[DFT-PBEsol] BaHfO₆SnZr (Fmm2): volume = 14.4 Å³/atom
[DFT-PBEsol] rutile titania (P4₂/mnm), F replacing O, 1 in 16: lattice constant a = 4.615 Å, lattice constant c = 2.949 Å, mean distance from the doped site to its 3 nearest neighbours = 2.140 Å, change in volume per atom = 1.137 %
[DFT-PBE] (001) elemental silver surface, 18.2 Å film: density of states within about 0.2 eV of the Fermi level = 0.262 states/eV per atom
[DFT-r2SCAN] (110) chromium disilicide surface (I4/mmm), 8.6 Å film (remark: doubtful: it includes the strain energy of another functional's geometry): surface energy = 2.17 J/m2
[DFT-PBE] cubic strontium fluoride: volume = 16.8 Å³/atom [observed: volume 16.26 Å³/atom (diffraction)]
[rev-vdW-DF2] Ge₂SbScSe₅ (P3m1), nanosheet, 1 layer: formation energy = -0.61 eV/atom
[DFT-PBE] As₂BaOTi₂ (P4/mmm), Na replacing Ba, 1 in 4: density of states within about 0.4 eV of the Fermi level = 0.590 states/eV per atom
[DFT-PBE] Co₄NbTi (F-43m), neutral antisite Nb on the Co sublattice, 24-atom cell: mean outward shift of the defect site's first shell of neighbours = 0.039 Å, largest shift of a host atom = 0.121 Å
[DFT-PBE] (001) Ca₂N₃V surface (C2/c), 11.5 Å film: computed smallest direct gap = 1.611 eV
[PBE+D3(BJ)] In2Ga2Se3Te (Pm): shear modulus (Hill average) = 16.50 GPa, Young's modulus (Hill average) = 41.06 GPa, Poisson's ratio (Hill average) = 0.244
[DFT-PBEsol] Rb2BiAsO6 (Fm-3m): density of states within about 0.4 eV of the Fermi level = 0.483 states/eV per atom, shear modulus (Hill average) = 83.59 GPa, highest zone-centre vibration of the computed cell = 533.2 cm⁻¹, energy of mixing from RbBiO3 and RbAsO3 in the Pm-3m structure = -51.40 meV/atom, transverse speed of sound in a polycrystal = 3.521 km/s, elastic Debye temperature = 480.2 K
[PET-OMat-S (machine-learned potential)] N₄NbSc₂Ta (P-6m2): elastic constant C44 = 189.1 GPa, Poisson's ratio (Hill average) = 0.198, longitudinal speed of sound in a polycrystal = 8.010 km/s, transverse speed of sound in a polycrystal = 4.915 km/s, elastic Debye temperature = 727.5 K
[r2SCAN+rVV10] chromium silicon telluride (R-3) (remark: doubtful: the k-points may have missed a band edge, or a crossing of bands): computed band gap = 0.79 eV [observed: band gap 0.4 eV (layered rhombohedral R-3, single crystal, 300 K, UV-visible absorption)]
[optB86b-vdW] C₅Ta₄Zr (C2/m): density of states within about 0.4 eV of the Fermi level = 0.295 states/eV per atom
[PBE+D3(BJ)] HfS₈Sn₂Zr (P3m1), neutral H in an interstitial position, 36-atom cell: largest shift of a host atom = 0.201 Å
[PBE+D3(BJ)] MgGe2O5 (Cmcm) (remark: doubtful): hole mass (harmonic mean over directions) = 2.176 m_e
[HSE06@PBE] GeSi₇ (Cmm2): computed band gap = 0.70 eV
[DFT-PBE] (001) C11b tungsten disilicide surface, 3.9 Å film (remark: doubtful: it includes the strain energy of another functional's geometry): surface energy = 2.39 J/m2
[DFT-PBEsol] TiGeN2O (Cm), C substituting for N (4-fold site), 8.33% C: net spin moment of the cell = 1 μB, largest spin moment on one atom = 0.180 μB
[RPBE] AlInN₆Sc₃Y (Pmm2) (remark: doubtful: it includes the strain energy of another functional's geometry): formation energy = -1.27 eV/atom
[HSE06@PBE] (100) body-centered tetragonal zinc(II) oxide surface, 8.3 Å film: computed smallest direct gap = 2.909 eV [observed: bulk ZnO (P63mc): band gap 3.2 eV (bulk)]
[r2SCAN+D3(BJ)-ATM] In3AlGaAs5 (Cm), (010) surface, 4.2 Å film (remark: doubtful: it includes the strain energy of another functional's geometry): surface energy = 0.62 J/m2
[rev-vdW-DF2] hexagonal GeSb4Te7 (P-3m1), Ti substituting for Sb (site 1 of 2), 8.33% Ti: lattice constant a = 4.285 Å, lattice constant c = 23.55 Å, mean distance from the doped site to its 6 nearest neighbours = 2.858 Å, change in volume per atom = -1.323 %
[PET-MAD-S 1.6 (machine-learned potential)] Cd₂STe (R3m), neutral vacant S site (site 1 of 2), 32-atom cell, from the pure elements: formation energy = 3.05 eV
[HSE06@PBE] B₂NP (R3m): computed band gap = 1.02 eV
[DFT-PBEsol] (11-20) PdPtTe₂ surface (P-3m1), 10.5 Å film: mean distance to the nearest neighbour = 2.676 Å, distance between the film's outermost nuclei = 8.352 Å, shortest distance between two atoms = 2.620 Å
[HSE06@PBE] calcium fluoride, thin (111)-oriented layer, about 13 Å thick: electron affinity = 1.19 eV
[DFT-PBEsol] cesium nickel trichloride (P6₃/mmc) (remark: doubtful): hole mass (harmonic mean over directions) = 1.568 m_e
[DFT-PBEsol] KSn2AsBr2 (P-6m2) (remark: without LO-TO splitting): highest zone-center phonon = 161 cm-1
[DFT-PBEsol] (10-10) NiAs-type chromium antimonide surface, 7.0 Å film: magnetic moment = 1.51 μB/atom
[DFT-PBEsol] Co₄MnNi₃ (P-4m2), neutral antisite Ni on the Mn sublattice, 32-atom cell: density of states within about 0.4 eV of the Fermi level = 1.242 states/eV per atom, spin polarisation near the Fermi level = -38.35 %, net spin moment of the cell = 42.11 μB, largest spin moment on one atom = 2.701 μB
[DFT-PBEsol] Al₂As₆Ga₃In (Cm): hole mass (harmonic mean over directions) = 0.104 m_e, energy of mixing from InGaAs2 and AlGaAs2 in the Cm structure = 3.438 meV/atom